{"compound": "orthorhombic Fe2CoNiGe8", "space_group": "Immm", "system": "biaxially strained by +1.6% in the (010) plane", "method": "LDA", "density of states within about 0.4 eV of the Fermi level [states/eV per atom]": 0.431, "spin polarisation near the Fermi level [%]": 14.39, "largest spin moment on one atom [μB]": 0.567}
{"compound": "tetragonal ScCrO4", "space_group": "I4_1/amd", "system": "initial structure: I41/amd", "method": "MS-B86bl", "density of states within about 0.4 eV of the Fermi level [states/eV per atom]": 0.325, "spin polarisation near the Fermi level [%]": 99.90, "largest spin moment on one atom [μB]": 0.999}
{"compound": "hexagonal Y3MnAl3SiGe", "space_group": "P-6", "system": "ferromagnetic (10-11) planes stacked antiferromagnetically", "method": "mBEEF", "density of states within about 0.4 eV of the Fermi level [states/eV per atom]": 0.335, "largest spin moment on one atom [μB]": 3.209}
{"compound": "orthorhombic Ir3Rh3Pt2Al8", "space_group": "Fmm2", "system": "ordered, space group Fmm2, 71% unlike pairs", "method": "rev-vdW-DF2", "density of states within about 0.4 eV of the Fermi level [states/eV per atom]": 0.275}
{"compound": "Sr2CuMnO3Se", "space_group": "P4/nmm", "method": "vdW-DF-C09", "density of states within about 0.4 eV of the Fermi level [states/eV per atom]": 0.221, "spin polarisation near the Fermi level [%]": 68.78, "largest spin moment on one atom [μB]": 3.477, "observed": "ordered moment = 3.76 μB (for Mn, neutron powder diffraction)"}
{"compound": "rhombohedral La2AsBi", "space_group": "R-3m", "method": "r2SCAN", "density of states within about 0.4 eV of the Fermi level [states/eV per atom]": 0.152}
{"compound": "monoclinic Ta4ReTe10", "space_group": "Cm", "system": "biaxially strained by -1% in the (001) plane", "method": "LDA", "density of states within about 0.4 eV of the Fermi level [states/eV per atom]": 0.525}
{"compound": "C14H8AuAs6O2", "space_group": "P-1", "system": "at 3 GPa", "method": "rVV10", "density of states within about 0.4 eV of the Fermi level [states/eV per atom]": 0.120}
{"compound": "orthorhombic Al6N3P2As", "space_group": "Pmm2", "method": "r2SCAN", "density of states within about 0.4 eV of the Fermi level [states/eV per atom]": 0.131}
{"compound": "Bi10Te3", "space_group": "R-3m", "method": "rev-vdW-DF2", "density of states within about 0.4 eV of the Fermi level [states/eV per atom]": 0.199}
{"compound": "AuCu3-type YTl3", "space_group": "Pm-3m", "method": "HSE06", "density of states within about 0.4 eV of the Fermi level [states/eV per atom]": 0.309}
{"compound": "monoclinic Pt2Co3Ni2Al7", "space_group": "P2/m", "system": "+3% shear deformation between [010] and [100]", "method": "PBEsol", "density of states within about 0.4 eV of the Fermi level [states/eV per atom]": 0.515, "spin polarisation near the Fermi level [%]": -5.82, "largest spin moment on one atom [μB]": 0.534, "energy relative to the unstrained cell [meV/atom]": 4.283, "shear stress [GPa]": 3.732}